compound & symmetry & system & observed & theory & result \\
\hline
L10 PtHg & - & - & - & r²SCAN & elastic shear modulus 36 GPa; elastic modulus 101 GPa \\
Bi6Al5IrW6O36 & #150 & - & - & r²SCAN & ρ_calc 8.09 g/cc; cohesive energy per atom 5.68 eV atom⁻¹ \\
MnCo5GeSi & #59 & - & - & r²SCAN & computed bandgap 0.00 eV \\
Tl3Hg2Nb3O14 & R-3m & - & - & r²SCAN & heat of formation -1.72 eV atom⁻¹ \\
NbSbO5 & P-1 & neutral O vacancy & - & r2SCAN with the RPA's correction & V_O formation energy (RPA-corrected) 2.87 eV \\
Sr2LaTaO6 & #14 & - & - & r²SCAN & bulk modulus 134 GPa \\
HgZn2Si3As6 & #5 & - & - & r²SCAN & heat of formation -0.20 eV atom⁻¹ \\
ScPtAl & P-62m & - & - & r²SCAN & bulk modulus 135 GPa \\
Ag3CrF6 & C2/c & - & - & r²SCAN & mean atomic volume 13.5 Å³/atom \\
TbB3O6 & #15 & - & volume 9.72 Å³/atom (293 K, diffraction) & r²SCAN & mean atomic volume 9.6 Å³/atom \\
KNaMnAs2O6 & P21 & - & - & r2SCAN+U & largest atomic magnetic moment 4.08 Bohr magnetons; saturation magnetization 0.00 T; FM stabilisation energy against the most favourable competing order -2.8 meV per magnetic atom \\
CaRh3Si2 & #74 & (011) face & - & r²SCAN & E_surf 1.83 J m-2 \\
NdAuS2 & #166 & (11-23) face & - & r2SCAN+rVV10 & E_surf 0.62 J m-2 \\
Ca3(PO4)2 & #2 & (100) face & - & r²SCAN & E_surf 0.74 J m-2 \\
Co2Rh2Ga3Al & #224 & - & - & r²SCAN & largest atomic magnetic moment 1.14 Bohr magnetons; saturation magnetization 0.00 T; spin polarization ratio at the Fermi energy (absolute value) 0.00 %; FM stabilisation energy against the most favourable competing order -98 meV per magnetic atom \\
Ra2P2S6 & #14 & - & - & r2SCAN+rVV10 & elastic shear modulus 15 GPa; elastic modulus 38 GPa \\
ZnIn2Se4 & #227 & - & ZnIn2Se4 (defect chalcopyrite, I-4): density 5.44 g/cm³ & r2SCAN+rVV10 & ρ_calc 5.90 g/cc; formation energy with respect to competing phases 27 meV per atom; cohesive energy per atom 3.25 eV atom⁻¹ \\
Ir2Ga & #10 & - & - & r²SCAN & heat of formation -0.24 eV atom⁻¹ \\
Ag2VO4 & R-3m & no spin & - & r²SCAN & heat of formation -1.32 eV atom⁻¹ \\
Tb4Zr2N5 & #12 & - & - & r²SCAN & mean atomic volume 15.2 Å³/atom \\
Li5Ga11Sb6SiSe12 & #1 & - & - & HSE06 & computed bandgap 1.82 eV \\
CsPd4Te2 & #65 & - & - & r²SCAN & bulk modulus 38 GPa \\
ordered Hg0.2Zn0.8Te & #160 & - & - & r2SCAN+rVV10 & mean atomic volume 29.4 Å³/atom \\
CsCl-type VMn & - & - & - & r²SCAN & elastic shear modulus 81 GPa; elastic modulus 187 GPa \\
Sr3PbSe4 & #221 & (110) face & - & r2SCAN+rVV10 & E_surf 0.67 J m-2 \\
SrCa2Al2N4 & #52 & - & - & an estimate of Ce³⁺'s light (PBEsol ΔSCF and a learned potential's force constants, scaled to measurement) & estimated photon energy of 5d → 4f emission from trivalent cerium 2.35 eV \\
Mg2OS & #59 & (001) face & - & r²SCAN & E_surf 0.66 J m-2 \\
SnSe2 & #2 & - & SnSe2 (P-3m1): cohesive energy 3.03 eV per atom (heats of formation); SnSe2 (trigonal, P-3m1): density 6.01 g/cm³ & r2SCAN+rVV10 & ρ_calc 5.74 g/cc; cohesive energy per atom 3.33 eV atom⁻¹; D(E_F) 0.231 per eV per atom \\
RhTiCl6 & #5 & - & - & r2SCAN+U & net spin moment 0.00 μB/atom \\
Os2Ir3Pd2 & #166 & - & - & r²SCAN & heat of formation 0.09 eV atom⁻¹ \\
Pt3CuAg2 & #164 & (0001) face, sites: 1 & - & RPA, on RPBE's structures & adsorption energy ΔE_ads of O at the random-phase approximation (RPA) level 1.21 eV; adsorption energy of OH in the random phase approximation 0.74 eV; RPA relative adsorption energy E_ad(O) − E_ad(OH) 0.47 eV \\
TlFe(CO3)(SeO3) & R3 & (0001) surface & - & r2SCAN+U+rVV10 & E_surf 0.37 J m-2 \\